optPBE-vdW predicts that rhombohedral Ge$_{3}$Si$_{4}$ (space group R$\bar{3}$m) (remark: doubtful: it includes the strain energy of another functional's geometry) has an E$_{f}$ of 0.03 eV/atom.
r²SCAN+D3(BJ) predicts that monoclinic In$_{3}$GaSe$_{2}$S$_{2}$ (space group Cm) has a lowest zone-center optical phonon frequency (negative if imaginary) of 38.18 cm-1.
PBEsol gives cubic TiCu$_{7}$ (space group Fm$\bar{3}$m) (on the lattice of TiIr7) a DOS within ~0.2 eV of E$_{F}$ of 0.802 states/eV per atom and a degree of spin polarisation around E$_{F}$ of 55.89 %.
r²SCAN predicts that orthorhombic K$_{2}$Li$_{2}$TiTe$_{4}$ (space group C222) has an a of 6.505 angstrom, a cell length b of 14.27 angstrom, a c of 6.482 angstrom, a density of 3.590 g/cc and an average nearest-neighbor distance ⟨d$_{NN}$⟩ of 2.895 angstrom.
HSE06+BSE predicts that La2GaFeO6 (space group R-3) (remark: not the ground state; doubtful) has a lowest direct exciton binding energy of 0.825 eV, an energy of the lowest optically active exciton of 3.804 eV and a refractive index at 589 nm including excitonic effects of 2.165.
SOGGA predicts that trigonal InGa$_{4}$AlSb$_{6}$ (space group P3m1) (remark: without LO-TO splitting) has a top zone-centre optical mode of 322 cm-1.
HSE06 gives monoclinic Zn$_{5}$Ag$_{3}$Al$_{4}$ (space group Cm) a DOS within ~0.4 eV of E$_{F}$ of 0.193 states/eV per atom.
PBEsol predicts that rhombohedral MgZn$_{3}$SeTe$_{3}$ (space group R3m) has a computed energy band gap of 1.32 eV.
PBEsol on HSE06 bands + SOC predicts that orthorhombic hafnium germanate (space group Cmmm) (at 5 GPa) has a spherically averaged electron mobility μ$_{n}$ (300 K) of 199.7 cm² V⁻¹ s⁻¹.
HISS gives tetragonal Pd$_{3}$Ge (space group I4/mcm) a V/N of 14.7 Å^3/atom.
PET-OMat-S (machine-learned potential) predicts that tetragonal ZnIn$_{2}$ (space group I4/mcm) (remark: without LO-TO splitting) has a top zone-centre optical mode of 157 cm-1.
PBEsol gives monoclinic Fr$_{2}$Li$_{3}$I$_{4}$Br (space group C2/m) a V/N of 36.5 Å^3/atom.
optB86b-vdW gives HfZrS3Te (space group P3m1) a DOS within ~0.2 eV of E$_{F}$ of 0.262 states/eV per atom.
PBEsol predicts that tetragonal TiTaWAl (space group P4mm) has a V/N of 16.1 Å^3/atom.
HISS predicts that tetragonal RuRh$_{2}$Ga$_{3}$ (space group P4/mmm) has a computed energy band gap of 0.00 eV.
PBEsol gives monoclinic HgGaAlTe$_{2}$Se$_{2}$ (space group C2) a V/N of 28.5 Å^3/atom.
TPSSh predicts that Ca$_{3}$PCl$_{3}$ perovskite has a computed energy band gap of 2.60 eV.
WC gives tetragonal K$_{2}$MgGeTe$_{4}$ (space group I$\bar{4}$2m) a computed energy band gap of 0.51 eV.
PBEsol predicts that marcasite-type NiSe2 (space group Pnnm) has a V/N of 17.2 Å^3/atom. In experiments on NiSe2 (Pa-3), the volume is 17.67 Å³/atom (diffraction).
PBEsol predicts that cubic Ag$_{3}$NbS$_{4}$ (space group P$\bar{4}$3m) has a V/N of 26.1 Å^3/atom.
PET-OMat-S (machine-learned potential) gives tetragonal Sc$_{3}$Ir$_{2}$Tl (space group P4/mmm) a V/N of 19.1 Å^3/atom.
PET-MAD-S 1.6 (machine-learned potential) predicts that rhombohedral RaPH (space group R3m) has a V/N of 26.3 Å^3/atom.
PBEsol predicts that Na2MoO2Te2 (space group C2/c) has a V/N of 26.7 Å^3/atom.
r²SCAN predicts that trigonal Sc$_{3}$HfSn$_{2}$N$_{2}$ (space group P3m1) has an e-ph resistivity at room temperature (I ∥ ab) of 14.69 μΩ cm, a phonon contribution to the c-axis resistivity at room temperature of 86.80 μΩ cm, a dimensionless electron–phonon coupling λ$_{el}$-ph of 0.305 and an electron mean free path (EMFP) at room temperature of 8.862 nm.